Calculated properties

| compound | symmetry | case | method | remark | result | expt. |
|---|---|---|---|---|---|---|
| palladium monogermanide (PdGe) | P213 | - | MACE-MPA-0 (machine-learned potential) | - | formation energy -0.36 eV/atom | - |
| TaFeNiAl | F-43m | at the lattice parameters of TaFeIrAl | LDA+SOC | - | density of states within about 0.2 eV of the Fermi level 1.047 states/eV per atom; largest spin moment on one atom 0.016 μB | - |
| cinnabar (mercury sulfide) | P3221 | (10-10)-plane biaxial strain: -4.5% | r²SCAN+D3(BJ) | doubtful: two programs disagree under rev-vdW-DF2 | calculated smallest direct gap 1.556 eV | unstrained HgS (P3221): band gap 2.0 eV |
| sodium tetrathiotantalate (Na3TaS4) | P-43m | - | SOGGA | - | shear modulus (Hill average) 4.01 GPa; Young's modulus (Hill average) 10.50 GPa; elastic constant C11 22.76 GPa; elastic constant C12 2.44 GPa; elastic constant C44 1.90 GPa | - |
| Cu2CdSiSeTe3 | Cm | - | PBEsol | - | lowest optical phonon at the zone centre (negative if imaginary) 42.12 cm⁻¹ | - |
| AuNi2Si | I4/mcm | - | r²SCAN-L | - | density of states within about 0.4 eV of the Fermi level 0.523 states/eV per atom | - |
| Pd | Fm-3m | -0.8% uniaxial strain along [111] | GFN1-xTB (tight binding) | - | energy relative to the unstrained cell 0.104 meV/atom; uniaxial stress, positive in tension -0.482 GPa | - |
| V4S3O3 | C2 | - | r²SCAN | - | net magnetic moment 0.80 μB/atom | - |
| BeZnSnPbAs4 | I-4 | - | HSE12 | - | volume 24.2 Å³/atom | - |
| Hf3Ti3MoW2Cu3 | Imm2 | - | PBEsol | - | density of states within about 0.4 eV of the Fermi level 0.733 states/eV per atom; shear modulus (Hill average) 64.22 GPa; Young's modulus (Hill average) 170.8 GPa; highest zone-centre vibration of the computed cell 251.3 cm⁻¹; energy of mixing from HfTiMoCu and HfTiWCu in the F-43m structure -0.926 meV/atom; Poisson's ratio (Hill average) 0.330 | - |
| Ca3Se2Te | P-3m1 | - | HSE06 | - | formation energy -2.07 eV/atom | - |
| Zr2NbC2N | P-3m1 | - | r²SCAN | - | formation energy -1.29 eV/atom | - |